Simulation summary

rhombohedral CsGeBr3 / r2SCAN+rVV10 / volume: 35 Å³ per atom
CaCu2ThS4 [P-3m1] / r2SCAN / volume: 21 Å³ per atom
KGaI2Br2 [Cc] / r2SCAN+rVV10 / volume: 39 Å³ per atom
GeSi2N4 [P21/m] / HSE06 / volume: 11 Å³ per atom
orthorhombic Yb-Ag compound YbAg3 [Pmmn, no. 59] / PBE / volume: 21 Å³ per atom
tetragonal hafnium tin hydride Hf2SnH [I4/mcm, no. 140] / PBEsol / volume: 16 Å³ per atom
tetragonal lanthanum manganese copper germanide LaMnCuGe2 [P4/nmm, no. 129] / r2SCAN / volume: 19 Å³ per atom
rhombohedral sodium barium niobium oxide NaBa4Nb3O12 [R3m, no. 160] / r2SCAN / volume: 15 Å³ per atom
orthorhombic CdSeO3 [Pnma, no. 62] / r2SCAN / volume: 14 Å³ per atom [lab value: volume 13.43 Å³/atom (298 K, diffraction)]
VO2(OH) [C2] / r2SCAN+rVV10 / volume: 10 Å³ per atom
tetragonal Y-Ir-Be compound YIr2Be2 [I4/mmm, no. 139] / r2SCAN / volume: 15 Å³ per atom
tetragonal potassium barium tin telluride K2BaSnTe4 [I-42m, no. 121] / r2SCAN / volume: 38 Å³ per atom